Computed values

Compound & Space group & System & Theory & Remark & Result & lab value \\
\hline
cubic Ba₂Pa₂O₇ & Fd3̄m & - & r2SCAN+rVV10 & - & magnetic moment per atom 0.00 μB/atom & - \\
ilmenite NaBiO₃ & R3̄ & - & HSE & - & calculated band-gap energy 2.65 eV & band gap = 2.6 eV \\
MgCu2Si2 & I4/mmm & (103) surface & r²SCAN & - & work function φ 4.58 eV & - \\
tetragonal NbMo₂ZnN(001) surface & P4/nmm & - & GGA-PBEsol & - & work function φ 4.31 eV & - \\
rhombohedral Zr₂C & R3̄m & spin polarisation off & r2SCAN+rVV10 & - & D_calc 6.26 g/cc; cohesive energy E_c 7.29 eV atom⁻¹; density of states at the Fermi level 0.525 per eV per atom & - \\
trigonal Co₃₁Pt₉Cu₆Ge₂(0001) surface & P3m1 & - & PET-MAD, on structures that it relaxed and DFT didn't & on the first side of (0001), next to Cu & dissociative adsorption barrier of gas-phase CH₄ (MLIP, on MLIP-relaxed structures) 1.39 eV; dissociation barrier of adsorbed CH₄ (MLIP, on MLIP-relaxed structures) 1.54 eV; transition-state energy E_TS for dissociative adsorption of CH₄ (ML force field for both relaxation and energies) 1.39 eV; MLIP energy of adjacent coadsorbed CH₄ fragments (MLIP-relaxed structures) 0.63 eV & - \\
tetragonal NiAlIO₆ & P4₂nm & - & r²SCAN & - & E_f -1.38 eV atom⁻¹ & - \\
monoclinic Rb₇AgCrMo₇Sb₈O₄₈ & Cm & - & r²SCAN & - & E_f -1.88 eV atom⁻¹ & - \\
PrIF2 & R-3m & - & HSE & 4f levels left out & calculated band-gap energy 4.76 eV & - \\
tetragonal NiCu₁₇P₉ & I4̄m2 & - & r²SCAN & - & shear modulus of elasticity 52 GPa; modulus of elasticity in tension 137 GPa & - \\
rhombohedral CsPtGa₂ & R3̄m & - & r2SCAN+rVV10 & - & D_calc 7.18 g/cc; energy above the lowest-energy combination of other phases -7 meV atom⁻¹; cohesive energy E_c 3.71 eV atom⁻¹; density of states at the Fermi level 0.29 per eV per atom & - \\
cubic Ac₃Se₄ & I4̄3d & - & r²SCAN & - & mean atomic volume 29.6 Å³ per atom & - \\
monoclinic CsBa₂W₂ReO₁₂ & C2/c & - & r²SCAN & - & Wulff-shape surface energy Σγ_hkl A_hkl/ΣA_hkl 0.24 J/m^2; dominant facet family's share of the equilibrium crystal shape (ECS) area 58 %; flatness of the equilibrium crystal habit 3.02; Wulff shape elongation 1.11; sphericity (Wulff construction) 0.75; ΔE_f (5 nm particle) -2.543 eV atom⁻¹ & - \\
tetragonal LaI₂Cl(110) surface & I4/m & - & r2SCAN+rVV10 & - & ionisation energy 6.78 eV & - \\
rhombohedral NiCr₃Ru₄(BO₃)₈ & R3̄ & - & r²SCAN & the magnetic order is undecided & magnetic moment per atom 0.15 μB/atom & - \\
Fe11Ti(PO4)8 & P-1 & - & r2SCAN+U & the magnetic order is undecided & largest atomic magnetic moment 3.49 Bohr magnetons; μ_0M 0.04 T; energy by which FM order is favored over the best competing order -13 meV per magnetic atom & - \\
Al8OsW11O48 & P1 & - & r²SCAN & - & E_f -2.50 eV atom⁻¹ & - \\
orthorhombic V₃Ni₁₀Cu₅Pb₂ & Amm2 & - & r²SCAN & - & D_calc 9.36 g/cc; energy above the lowest-energy combination of other phases 22 meV atom⁻¹; cohesive energy E_c 4.39 eV atom⁻¹; density of states at the Fermi level 0.46 per eV per atom & - \\
monoclinic ZnUZr₂₂O₂₄N₁₆ & Pm & - & r2SCANh & - & calculated band-gap energy 2.66 eV & - \\
monoclinic Tl₂Ge₂O₅(001) surface & C2 & - & r²SCAN & - & ionisation energy 5.45 eV & - \\
triclinic ScTi₅N₄(11̄1) surface & P1̄ & - & GGA-PBEsol & - & work function φ 3.63 eV & - \\
tetragonal Mn₂Co₂PdSb₂ & P4̄m2 & - & r²SCAN & - & mean atomic volume 16.3 Å³ per atom & - \\
rhombohedral Zr₃WRe₅ & R3̄m & - & r²SCAN & - & mean atomic volume 17.6 Å³ per atom & - \\
Cu4S3 & P63/m & (11-20) surface & r²SCAN & - & work function φ 5.76 eV & - \\
zincblende ZnTe & - & - & DD-RSH-CAM with spin-orbit coupling & - & calculated band-gap energy 2.47 eV & band gap = 2.39 eV (2 K) \\
tetragonal TiMo₂Au(001) surface & P4/mmm & - & r²SCAN & - & surface energy 1.34 J/m^2 & - \\
orthorhombic In₂AlAs₃ & Cmc2₁ & Hᵢ & r2SCAN+rVV10, against HSE06's band edges & - & donor level below the CBM 0.46 eV; acceptor energy level E_A measured from the top of the valence band 0.79 eV; depth of the defect's deepest level from the nearer band edge 0.46 eV; formation energy of H_i⁺ at the VBM 1.18 eV & - \\
orthorhombic ordered Cs₀.₅Rb₀.₅SnI₂Br & Pmc2₁ & - & r2SCAN+rVV10 & - & mean atomic volume 42.0 Å³ per atom & - \\
cubic Mg₄Ni₄RuRh₃In₄ & P4̄3m & - & r²SCAN & - & E_f -0.33 eV atom⁻¹ & - \\
W2Be3Si & P4332 & - & r²SCAN & - & bulk modulus K 238 GPa & - \\
Mg4TiN4 & P-1 & - & r2SCANh & - & calculated smallest direct gap 3.01 eV; D_calc 3.15 g/cc; energy above the lowest-energy combination of other phases 35 meV atom⁻¹ & - \\
Ti3N2S & P63/mmc & - & r²SCAN & - & mean atomic volume 11.1 Å³ per atom & - \\